Calculated properties

Compound, Space group, Case, experimental value, Method, Remark, Result
trigonal Ge₂As₂Te₅, #164, "substitutional Pt on the Te site (next to 3 As), x_Pt = 20%", -, r2SCAN+rVV10, -, lattice constant a 4.079 Å; lattice constant c 15.58 Å; mean distance from the doped site to its 3 nearest neighbours 2.605 Å; change in volume per atom -9.065 %
tetragonal AuCo₂Hf₅, #140, "substitutional Ga on the Au site, sublattice concentration 1/4", -, r²SCAN, -, lattice constant a 7.166 Å; lattice constant c 11.38 Å; mean distance from the doped site to its 10 nearest neighbours 2.947 Å; change in volume per atom -0.219 %
trigonal CoSi₄, #152, "substitutional As on the Si site (site 2 of 3), sublattice concentration 1/24", -, r²SCAN, -, lattice constant a 5.747 Å; lattice constant c 7.228 Å; mean distance from the doped site to its 7 nearest neighbours 2.582 Å; change in volume per atom 0.878 %
monoclinic Na₃Fr₂I₅, #12, "substitutional Mg on the Na site (6-fold site), sublattice concentration 1/9", -, r²SCAN, -, lattice constant a 17.42 Å; lattice constant b 5.057 Å; lattice constant c 12.46 Å; mean distance from the doped site to its 6 nearest neighbours 3.396 Å; change in volume per atom 0.584 %
tetragonal ZrS, #129, -, "a = 3.55, c = 6.31 Å (diffraction)", r²SCAN, -, lattice constant a 3.601 Å; lattice constant c 5.555 Å
trigonal Sn₂Se₃, #164, -, -, r2SCAN+D3(BJ), -, lattice constant a 3.997 Å; lattice constant c 9.427 Å; density 6.040 g/cm³; mean distance to the nearest neighbour 2.774 Å; mean spacing of the layers 9.427 Å
monoclinic K₂H₂MnOF₅, #11, -, -, HSE, not the ground state, lattice constant a 6.010 Å; lattice constant b 8.168 Å; lattice constant c 6.470 Å
monoclinic Mo₅Si₃, #15, "substitutional Zr on the Mo site (6-fold site), sublattice concentration 1/20", -, r²SCAN, -, lattice constant a 10.86 Å; lattice constant b 9.671 Å; lattice constant c 4.926 Å; mean distance from the doped site to its 6 nearest neighbours 2.613 Å; change in volume per atom 1.305 %